DFT results

| Crystal | Symmetry | System | Functional | Remark | Result | measured |
|---|---|---|---|---|---|---|
| Mg6In2C | P4/mmm | - | r²SCAN+rVV10 | doubtful: the average over energy may be far from the value at the Fermi level itself, and can even change the other way | density of states within about 0.2 eV of the Fermi level 0.332 states/eV per atom | - |
| chalcopyrite BeSiN2 | - | biaxial ε∥ = +2%, (110) plane | mBEEF | - | volume 8.5 Å³ per atom | unstrained BeSiN2 (Pna21): volume 8.36 Å³/atom (diffraction) |
| InNiSn | F-43m | - | PBEsol | - | bulk modulus 94 GPa | - |
| BaSr2O3 | Cmcm | - | r2SCAN | - | calculated band gap 3.18 eV | - |
| TaNiCu | P-6m2 | - | SG4 | - | density of states within about 0.2 eV of the Fermi level 0.675 states/eV per atom; mean Fermi velocity 4.444 10⁵ m/s; Drude plasma energy (mean over directions) 5.669 eV; Drude plasma energy (in the basal plane) 5.207 eV; Drude plasma energy (along c) 6.493 eV; resistivity times mean free path, ρλ (mean over directions) 7.813 10⁻¹⁶ Ω m² | - |
| Ga3P2Sb | Cm | - | HSE06 | - | formation energy -0.36 eV per atom | - |
| Ag2Bi2SeTe3 | C2/m | - | HSE06 | - | calculated smallest direct gap 0.498 eV | - |
| MgZnSe2 | Cm | - | PET-OMat-S (machine-learned potential) | - | bulk modulus 50 GPa | - |
| TiSi2-type TiGe2 | - | biaxial ε∥ = -0.5%, (001) plane | PBEsol | without LO-TO splitting | highest zone-center phonon 316 cm⁻¹ | - |
| Ga4Se3S | P63mc | biaxial ε∥ = -2.4%, (0001) plane | SevenNet-0+D3(BJ) (machine-learned potential) | - | volume 23.1 Å³ per atom | - |
| Y2HfTiN2O4 | C2 | - | WC | - | electron effective mass 0.77 electron masses | - |
| MgMoO4 | C2/c | - | HSE06 | - | calculated band gap 4.30 eV | MgMoO4 (C2/m): band gap 4.97 eV (single crystal, optical absorption edge) |
| Na2ZnSnTe4 | I-4 | - | MACE-MPA-0 (machine-learned potential) | - | shear modulus (Hill average) 5.15 GPa; Young's modulus (Hill average) 13.98 GPa; elastic constant C11 35.40 GPa; elastic constant C12 15.75 GPa; elastic constant C13 17.74 GPa; elastic constant C33 14.25 GPa | - |
| GeBr2 | P-3m1 | - | HSE06 | - | calculated band gap 2.94 eV | - |
| InGa5Sb6 | P3m1 | biaxial ε∥ = -2%, (10-10) plane | PET-OMat-S (machine-learned potential) | - | energy relative to the unstrained cell 6.886 meV/atom; mean in-plane stress, positive in tension -1.815 GPa | - |
| MoW3O12 | Pm | - | SCAN0 | - | calculated smallest direct gap 3.551 eV | - |
| TiCu3 | P4/mmm | - | PBEsol | - | formation energy -0.02 eV per atom | - |
| B8As7P | P3m1 | - | r2SCAN | - | volume 13.4 Å³ per atom | - |
| Be2HgZnSe4 | P3m1 | - | PBEsol | - | calculated band gap 0.54 eV | - |
| NbTe | P63/mmc | - | RPA@r²SCAN | - | formation energy -0.26 eV per atom | - |
| Sr4N2HBr | R-3m | - | PBEsol | - | electron effective mass 0.78 electron masses | - |
| Ba2Er2O5 | C2/m | - | PBEsol | doubtful | hole mass (harmonic mean over directions) 7.231 m_e | - |
| Hf2ZrIn9 | Fmmm | - | PBEsol | - | density of states within about 0.4 eV of the Fermi level 0.368 states/eV per atom; shear modulus (Hill average) 54.05 GPa; Young's modulus (Hill average) 134.8 GPa; highest zone-centre vibration of the computed cell 194.5 cm⁻¹; energy of mixing from ZrIn3 and HfIn3 in the I4/mmm structure -0.399 meV/atom; Poisson's ratio (Hill average) 0.247 | - |
| La2Zr2O5S2 | I4/mmm | P = 6 GPa | r2SCAN | - | volume 17.3 Å³ per atom | - |